DFT results

[optB88-vdW] FeMn3Te4 (C2/m): density of states at the Fermi level = 0.592 states/eV per atom, spin polarization P close to the Fermi level = 84.31 %, largest local spin magnetic moment μ_spin = 3.974 Bohr magnetons
[GGA-PBE] HgMgS2 (P3m1): effective mass of electrons = 0.12 m_e
[r²SCAN] AlAsIn2Sb2 (P3m1), (0001) plane strained biaxially by +3%: εzz (z normal to the (0001) plane) = -1.679 %
[GGA-PBE] AlAs6Ga4In (P3m1): volume = 25 Å³/atom
[HSE] S4SnV (P3m1), (0001) plane strained biaxially by -0.75%: largest local spin magnetic moment μ_spin = 1.289 Bohr magnetons
[rSCAN] CoFe (R-3m) (remark: doubtful: it relaxed to a cell whose proportions differ from the given one's by over 8%): volume = 11 Å³/atom [measured: CoFe (Pm-3m): volume 11.66 Å³/atom (diffraction)]
[GGA-PBE] Cd3HgS3Se (P3m1): ΔHf = -0.5 eV per atom
[PBE+U] F6HgMnRb (Imma): magnetic moment = 0.0 μB per atom
[rSCAN] Ba2TaIrO6 (P4/mmm): D(E) averaged from about 0.2 eV below to about 0.2 eV above EF = 0.137 states/eV per atom
[r²SCAN] Ge3LaRh (I4mm), (001) plane strained biaxially by +1%: a-axis lattice constant = 4.481 Å, lattice parameter c = 9.989 Å, density = 7.611 g cm⁻³, mean nearest-neighbour (NN) spacing = 2.601 Å, shortest Ge–neighbor distance in the first coordination shell = 2.409 Å, d_max from Ge to its first coordination shell = 2.739 Å [measured: unstrained Ge3LaRh (I4mm): a = 4.423 Å (single crystal, 300 K, single-crystal X-ray diffraction)]
[GFN1-xTB (tight binding)] GeSi11 (Cm), +2.4% biaxial strain in the (001) plane: effective mass of electrons = 0.38 m_e
[GGA-PBEsol] CuNaSe (P4/nmm), uniaxial strain ∥ [110]: +1% (remark: doubtful: the gap is so narrow that the bands may be crossed or inverted): calculated E_gap = 0.0 eV
[GGA-PBEsol] As3Sn4 (R-3m), uniaxial strain ∥ [1-100]: +1.2%: a-axis lattice constant = 4.118 Å, lattice parameter c = 35.71 Å, density = 6.700 g cm⁻³, mean nearest-neighbour (NN) spacing = 2.803 Å, shortest Sn–neighbor distance in the first coordination shell = 2.765 Å, d_max from Sn to its first coordination shell = 3.006 Å [measured: unstrained As3Sn4 (R-3m): a = 4.087, c = 36.045 Å (X-ray diffraction)]
[GGA-PBE] AlIn3N6Sc2 (Cm), (001) plane strained biaxially by -3.6%: d_max from Sc to its first coordination shell = 2.446 Å, εzz (z normal to the (001) plane) = 4.882 %
[GGA-PBE] Cr4HfTi (P-3m1): largest local spin magnetic moment μ_spin = 0.000 Bohr magnetons
[PBE+D3] Hg4SeTe3 (P-43m), uniaxial strain ∥ [111]: -1.2%: volume = 34 Å³/atom
[GGA-PBE] La4N2Se3 (Pnnm), on the lattice of La4N2S3: mean nearest-neighbour (NN) spacing = 2.567 Å, mean radius of the first coordination shell around the selenium site = 3.019 Å
[GGA-PBE] Bi2Br2TiZr, sheet: magnetic moment = 0.1 μB per atom
[r²SCAN] marcasite-type ruthenium diphosphide (Pnnm), under uniaxial strain of +3% in the [100] direction, other dimensions fixed: effective mass of electrons = 0.63 m_e
[LDA] HfSeTe, sheet (remark: doubtful): valence band maximum below the vacuum level = 5.7 eV
[GGA-PBEsol] MoSeTe, sheet, isotropic in-plane strain of +2.4%: calculated minimum vertical band gap = 1.183 eV
[LDA] MgS2Sn (P4/mmm): minimum optical phonon frequency ω_min at the Γ point (imaginary modes negative) = 92.09 cm-1
[r²SCAN] Ca2Mg2Fe9O17 (P1): largest local spin magnetic moment μ_spin = 4.070 Bohr magnetons
[PET-MAD-S 1.6 (machine-learned potential)] In7Sb (P-6m2): ΔHf = 0.0 eV per atom